DFT results

r2SCAN+SOC predicts that Ta2Nb4Mo5W (I4/mmm) has a mean atomic volume of 16.7 A^3/atom.
r2SCAN predicts that lithium niobite (LiNbO2) (+2.4% isotropic strain within the (11-20) plane) has a mean atomic volume of 9.9 A^3/atom. Experiment gives unstrained LiNbO2 (P63/mmc) a volume of 9.66 Å³/atom (diffraction).
r2SCAN predicts that Ti2GeC (R-3m) has a mean atomic volume of 13.4 A^3/atom.
PBEsol gives TaNbCo6 (Fm-3m) (+2% isotropic strain within the (110) plane) a mean atomic volume of 11.9 A^3/atom.
r2SCAN+D4 gives Zn2GaAl3O8 (R-3m) (-1.2% isotropic strain within the (0001) plane) a mean atomic volume of 9.4 A^3/atom.
r2SCAN+D3(BJ)-ATM gives Cs2KRbAu2P2 (Pm) a mean atomic volume of 31.7 A^3/atom.
PET-OMat-S+D3(BJ) (machine-learned potential) predicts that Mg4SeTe3 (I-42m) (+1.6% biaxial strain in the (001) plane) has a mean atomic volume of 31.3 A^3/atom.
HSE06 predicts that BaPtSi3 (I4mm) has a mean atomic volume of 19.4 A^3/atom.
N12 gives CdHg5S2Te4 (P3m1) a mean atomic volume of 32.0 A^3/atom.
rev-vdW-DF2 predicts that 4H-tin disulfide (under an applied pressure of 6 GPa) has a mean atomic volume of 20.3 A^3/atom.
r2SCAN gives CsRbHOCl (P1) (+0.75% biaxial strain in the (001) plane) a mean atomic volume of 27.7 A^3/atom.
r2SCAN gives β-platinum dioxide (-4.5% axial strain in the [001] direction) a mean atomic volume of 10.6 A^3/atom.